Within DFT-r2SCAN, Mg2EuSb2 (P-3m1, no. 164) is found to have an atomic volume of 29.5 Å³/atom. When it is measured, the volume is 29.49 Å³/atom (diffraction).
ilmenite magnesium titanate was studied in revTPSS, where its C33 equals 267 GPa, its C44 equals 81.8 GPa and its C66 equals 93.9 GPa.
orthorhombic lithium metagermanate (No. 36) was studied in r²SCAN+D4, where its rigidity modulus μ of the isotropic aggregate equals 45.2 GPa, its tensile modulus (isotropic) equals 114 GPa, its isotropic Poisson's ratio equals 0.256, its C11 equals 137 GPa, its C12 equals 48.7 GPa and its C13 equals 50.6 GPa.
Within BEEF-vdW, tetragonal CdSr<sub>2</sub>Ge<sub>2</sub>OS<sub>6</sub> (No. 113) is found to have an enthalpy of formation of -1.28 eV/atom.
cubic TiCu<sub>3</sub>LiS<sub>4</sub> (No. 215) was studied in revPBE+D3, where its enthalpy of formation equals -0.78 eV/atom.
Within r²SCANh, orthorhombic potassium triniobate (No. 63) (remark: the highest polar mode's) is found to have an ω<sub>TO</sub>(Γ) of 1013 cm^-1.
Within B3LYP, permingeatite (Cu<sub>3</sub>SbSe<sub>4</sub>) is found to have an a-axis length of 5.797 angstrom and a unit cell dimension c of 11.559 angstrom. In the lab, Cu3SbSe4 (I-42m) shows a = 5.654, c = 11.256 Å (298 K).
Within DFT-r2SCAN, γ-indium monoselenide is found to have an atomic volume of 30.8 Å³/atom.
Sr2Bi2O5 (Pnma) was studied in LAK, where its a-axis length equals 14.622 angstrom, its unit-cell parameter b equals 6.247 angstrom and its unit cell dimension c equals 7.729 angstrom. Measurements on it find a = 14.293, b = 6.172, c = 7.651 Å (XRD, on the paper's own axes).
antifluorite rubidium monoxide was studied in AM05, where its a-axis length equals 6.772 angstrom. When it is measured, a = 6.76 Å (anti-fluorite, 298 K).
Within HSEsol, monoclinic SnTl<sub>2</sub>S<sub>3</sub> (No. 12) is found to have an a-axis length of 23.176 angstrom, a unit-cell parameter b of 3.816 angstrom, a unit cell dimension c of 7.337 angstrom and a β of 91.97 °.
Within revPBE+D3, orthorhombic hexacarbonylchromium (No. 62) (remark: D3 may have made this false) is found to have an enthalpy of formation of -0.73 eV/atom.